Simulation summary

- monoclinic Se₂O (C2): rev-vdW-DF2 effective mass of electrons 0.34 m₀
- rhombohedral CsScSSe (R3m): SCAN+rVV10 cell volume per atom 27.2 Å^3/atom
- tetragonal Ir₂Cu₂Al₃ (I4mm): PBEsol N(E) within ~0.2 eV of E_F 0.222 states/eV per atom
- Ti2AlN (P63/mmc): PET-OMat-S (machine-learned potential) enthalpy of formation -1.20 eV/atom
- HfNbVTe6 (P3m1): rev-vdW-DF2 N(E) within ~0.2 eV of E_F 0.662 states/eV per atom, spin polarisation in the vicinity of the Fermi level 32.02 %, maximum site-projected spin moment 1.335 μ_B
- tetradymite-type Bi₂Se₂Te, +1.2% [0001] uniaxial strain: GFN1-xTB (tight binding) cell volume per atom 27.4 Å^3/atom [experimental value: unstrained Bi2Se2Te (R-3m): volume = 29.43 Å³/atom (diffraction)]
- orthorhombic LaSc₃As₄ (Cmmm): PET-OMat-S (machine-learned potential) isotropic shear modulus μ (Hill approximation) 43.11 GPa, isotropic Young's modulus in the Voigt–Reuss–Hill (VRH) scheme 108.7 GPa, ν_VRH 0.261, longitudinal sound speed in the polycrystalline material 5.069 km s⁻¹, shear sound speed (polycrystalline) 2.884 km s⁻¹, θ_D from elastic constants 335.8 K
- α-Zn₃P₂ (P4₂/nmc), at 5 GPa: HSE06 calculated smallest direct gap 1.195 eV [experimental value: Zn3P2 (tetragonal, P42/nmc) at ambient pressure: band gap = 1.5 eV (direct)]
- La2CI2 (P-3m1): r2SCAN+D3(BJ) C13 10.70 GPa, C33 38.65 GPa, C44 8.20 GPa, ν_VRH 0.284
- trigonal CdMg₂ZnS₄ (P3m1): optPBE-vdW m_h* (harmonic average over directions) 0.583 m₀, isotropic shear modulus μ (Hill approximation) 20.26 GPa, isotropic Young's modulus in the Voigt–Reuss–Hill (VRH) scheme 54.37 GPa, C11 84.76 GPa, C12 45.68 GPa
- tetragonal ZrTa₂Fe₃ (P4/mmm): AM05 N(E) within ~0.2 eV of E_F 0.814 states/eV per atom, spin polarisation in the vicinity of the Fermi level 56.37 %, maximum site-projected spin moment 0.803 μ_B
- Ca2IrNi3P4 (P-4m2), at 4 GPa: HSE06 (remark: doubtful: the cell isn't fully relaxed) calculated band gap 0.00 eV